{"formula": "hexagonal Ca-Mg-W compound CaMg14W", "sg": "P-6m2", "xc": "LDA", "electronic DOS in a window of about ±0.4 eV centered on the Fermi energy [states/eV per atom]": 0.601}
{"formula": "hcp Sr", "sg": "P63/mmc", "xc": "PBE+D3", "electronic DOS in a window of about ±0.2 eV centered on the Fermi energy [states/eV per atom]": 1.382, "⟨vF⟩ [10⁵ m/s]": 2.617}
{"formula": "Fe", "sg": "Fd-3m", "xc": "PET-OMat-S (machine-learned potential)", "V/N [A^3/atom]": 12, "expt.": "Fe (Im-3m): volume = 11.70 Å³/atom (8 K, diffraction)"}
{"formula": "MnSiN2", "sg": "Pna21", "case": "+1% biaxial strain in the (010) plane, other dimensions held", "xc": "r²SCAN", "effective mass of electrons [m0]": 2.79}
{"formula": "rhombohedral BiSb3Se2Te4", "sg": "R3m", "case": "-1.5% biaxial strain in the (0001) plane", "xc": "PET-OMat-S+D3(BJ) (machine-learned potential)", "energy difference ΔE with respect to the unstrained lattice [meV atom⁻¹]": 2.459, "average in-plane stress (σxx + σyy)/2 (tensile > 0) [GPa]": -0.879}
{"formula": "orthorhombic SrCaHfMnO6", "sg": "Pmmm", "xc": "GGA-PBEsol", "theoretical bandgap energy [eV]": 0.0}
{"formula": "rock salt lithium chloride", "sg": "Fm-3m", "case": "+2% uniaxial strain along [111], other dimensions held", "xc": "GW (G₀W₀@LDA)", "theoretical bandgap energy [eV]": 8.8, "expt.": "unstrained LiCl (NaCl structure, Fm-3m): band gap = 9.5 eV (approximate value)"}
{"formula": "monoclinic NbMo3S7Se", "sg": "Pm", "case": "-3% biaxial strain in the (001) plane", "xc": "rev-vdW-DF2", "electronic DOS in a window of about ±0.4 eV centered on the Fermi energy [states/eV per atom]": 0.352, "energy difference ΔE with respect to the unstrained lattice [meV atom⁻¹]": 28.42, "average in-plane stress (σxx + σyy)/2 (tensile > 0) [GPa]": -8.294}
{"formula": "monoclinic MgMnZnN3 (magnesium manganese zinc nitride)", "sg": "Cc", "case": "+2.4% biaxial strain in the (100) plane", "xc": "GGA-PBE", "longest Mg–neighbour distance in the first coordination sphere [angstrom]": 2.146, "strain perpendicular to the (100) plane [%]": -1.806}
{"formula": "SiSn", "sg": "P3m1", "xc": "vdW-DF-cx", "V/N [A^3/atom]": 28}
{"formula": "rhombohedral ordered Ta0.5Nb1.5CN", "sg": "R-3m", "case": "+0.8% biaxial strain in the (0001) plane", "xc": "MACE-MPA-0 (machine-learned potential)", "energy difference ΔE with respect to the unstrained lattice [meV atom⁻¹]": 1.743, "average in-plane stress (σxx + σyy)/2 (tensile > 0) [GPa]": 3.159}
{"formula": "zinc blende gallium antimonide", "sg": "F-43m", "xc": "GGA-PBE", "V/N [A^3/atom]": 30}
{"formula": "orthorhombic MgZnH3F", "sg": "Amm2", "xc": "PET-MAD-S 1.6 (machine-learned potential)", "formation energy [eV per atom]": -0.8}
{"formula": "TaNb2WRu2", "sg": "P4mm", "xc": "TPSS", "remark": "doubtful: it includes the strain energy of another functional's geometry", "formation energy [eV per atom]": -0.2}
{"formula": "α-Bi2SeO5", "case": "-1.5% biaxial strain in the (100) plane", "xc": "r²SCAN+D3(BJ)", "V/N [A^3/atom]": 16, "expt.": "unstrained Bi2SeO5 (Aem2): volume = 15.91 Å³/atom (293 K, diffraction)"}
{"formula": "rhombohedral Mg3Al2O6 (magnesium aluminum oxide)", "sg": "R3m", "case": "-0.8% biaxial strain in the (0001) plane", "xc": "PET-MAD-S 1.6 (machine-learned potential)", "energy difference ΔE with respect to the unstrained lattice [meV atom⁻¹]": 1.457, "average in-plane stress (σxx + σyy)/2 (tensile > 0) [GPa]": -2.827}
{"formula": "α-SnSe", "sg": "Pnma", "case": "+3.6% shear strain between [001] and [100]", "xc": "LDA", "remark": "without LO-TO splitting", "highest phonon wavenumber at q = 0 (without LO–TO splitting) [cm^-1]": 183}
{"formula": "tetragonal titanium dioxide", "sg": "P4_2/nmc", "xc": "r²SCAN", "remark": "without LO-TO splitting", "highest phonon wavenumber at q = 0 (without LO–TO splitting) [cm^-1]": 671, "expt.": "TiO2 (rutile, P42/mnm): highest zone-centre phonon = 826 cm⁻¹ (Raman-active B2g mode)"}
{"formula": "rhombohedral Sr3MgPtO6 (strontium magnesium platinum oxide)", "sg": "R-3c", "case": "+1.6% uniaxial strain along [1-100]", "xc": "LDA", "unit-cell parameter a [angstrom]": 9.579, "c-axis lattice parameter [angstrom]": 10.98, "calculated density [g/cm3]": 6.673, "mean NN distance [angstrom]": 2.137, "minimum first-shell distance around Mg [angstrom]": 2.137, "longest Mg–neighbour distance in the first coordination sphere [angstrom]": 2.150, "expt.": "unstrained Sr3MgPtO6 (R-3c): a = 9.643, c = 11.111 Å (293 K, diffraction)"}
{"formula": "Bi3Sb5", "sg": "R3m", "xc": "GGA-PBE", "unit-cell parameter a [angstrom]": 8.926, "c-axis lattice parameter [angstrom]": 11.79, "calculated density [g/cm3]": 7.567, "mean NN distance [angstrom]": 2.984, "minimum first-shell distance around Bi [angstrom]": 3.021, "longest Bi–neighbour distance in the first coordination sphere [angstrom]": 3.033}
{"formula": "calcite-type scandium borate", "case": "+1.2% shear strain between [0001] and [1-100]", "xc": "GGA-PBEsol", "remark": "doubtful: differences from other cells or methods may come from unequal k-meshes, smearings or other settings", "static dielectric constant": 14}
{"formula": "monoclinic ordered W0.5Mo0.5SSe", "sg": "Cm", "case": "+3.6% uniaxial strain along [001]", "xc": "rVV10", "remark": "doubtful", "effective mass of electrons [m0]": 0.69}
{"formula": "InSbSe2Te", "sg": "R3m", "case": "+2% biaxial strain in the (0001) plane", "xc": "PBEsol+D3(BJ)", "energy difference ΔE with respect to the unstrained lattice [meV atom⁻¹]": 4.733, "average in-plane stress (σxx + σyy)/2 (tensile > 0) [GPa]": 1.509}
{"formula": "monoclinic zirconium disulfide", "sg": "P2_1/c", "case": "+0.8% biaxial strain in the (010) plane", "xc": "PET-OMAD-S (machine-learned potential)", "V/N [A^3/atom]": 20}
{"formula": "orthorhombic ordered In0.5Ga0.5As0.5Sb0.5", "sg": "Pmm2", "case": "+1.6% biaxial strain in the (100) plane", "xc": "GGA-PBE", "theoretical bandgap energy [eV]": 0.0}
{"formula": "rock-salt MgS", "sg": "Fm-3m", "case": "+1.5% biaxial strain in the (001) plane", "xc": "r²SCAN", "theoretical bandgap energy [eV]": 3.3}
{"formula": "orthorhombic KLaZr2O6 (potassium lanthanum zirconium oxide)", "sg": "Amm2", "xc": "LDA", "remark": "doubtful: it includes the strain energy of another functional's geometry", "formation energy [eV per atom]": -3.5}
{"formula": "face-centered cubic copper", "xc": "revTPSS", "electronic DOS in a window of about ±0.2 eV centered on the Fermi energy [states/eV per atom]": 0.294, "⟨vF⟩ [10⁵ m/s]": 11.03}
{"formula": "MoSeTe", "sg": "P-6m2", "case": "+3% shear strain between [11-20] and [0001]", "xc": "r²SCAN+rVV10", "energy difference ΔE with respect to the unstrained lattice [meV atom⁻¹]": 1.075, "σ_shear [GPa]": 0.484}
{"formula": "monoclinic ZrMo3Te8 (zirconium molybdenum telluride)", "sg": "Pm", "case": "at 2 GPa", "xc": "LDA", "electronic DOS in a window of about ±0.4 eV centered on the Fermi energy [states/eV per atom]": 0.502}
{"formula": "ordered W0.5Mo0.5O3", "case": "sheet, +2.4% biaxial strain in its plane", "xc": "GGA-PBEsol", "thickness between the outermost atoms [angstrom]": 6.136}
{"formula": "Fe3Ag", "sg": "Pm-3m", "xc": "r²SCAN", "V/N [A^3/atom]": 13}